Computed values

rocksalt barium monoxide (Fm-3m) was studied in HISS+SOC, where its calculated bandgap equals 3.85 eV. As measured, it has a band gap of 4.2 eV (single crystal). AlN (F-43m) was studied in HSE06, where its calculated bandgap equals 4.63 eV. Experiment gives it a band gap of 5.4 eV (zincblende, 298 K). Within HSE06, MgZn4SSe4 (I-4m2) (-1% uniaxial deformation along [001]) is found to have a calculated bandgap of 2.70 eV. SnReS4 (Cm) was studied in LDA, where its calculated bandgap equals 0.00 eV. nickel monoboride (I41/amd) was studied in optB88-vdW, where its calculated bandgap equals 0.00 eV. When NiB (Cmcm) is measured, the band gap is 0 eV (metallic, no gap). CdZn3Se3Te (R3m) (same cell size and shape as MgZn3Se3Te) was studied in evGW0@r²SCAN, where its calculated bandgap equals 1.91 eV. Within HSE06, PtGe (P213) is found to have a calculated bandgap of 0.00 eV. In experiments on PtGe (Pnma), the band gap is 0 eV (a metal, no gap). SrHfN2 (P4/nmm) was studied in HSE06, where its calculated bandgap equals 2.57 eV. Within PBEsol, Bi2GeTe4 (C2/m) is found to have a calculated bandgap of 0.00 eV. In experiments on Bi2GeTe4 (trigonal, R-3m), the band gap is 0.19 eV. VPt2Ni2 (C2/m) was studied in LDA, where its calculated bandgap equals 0.00 eV. Within LDA, Ag2Cu2Sn (I4mm) (remark: doubtful: it relaxed to a cell whose proportions differ from the given one's by over 8%) is found to have a calculated bandgap of 0.00 eV. Within HSE06+D3(BJ), I2Cl (C2) is found to have a calculated bandgap of 2.32 eV.